Simulation summary

CsTiF4 (#53)
functional: r²SCAN+U
volume: 17.6 Å³ per atom
experimental value: CsTiF4 (P4/nmm): volume 16.91 Å³/atom (diffraction)

Al2SiO4F2 (#62)
functional: DFT-r2SCAN
volume: 9.5 Å³ per atom
experimental value: volume 9.60 Å³/atom (diffraction)

SiNCl (#29)
functional: DFT-PBE
volume: 19.9 Å³ per atom

Ba3Lu2O6 (#59)
functional: DFT-r2SCAN
volume: 18.0 Å³ per atom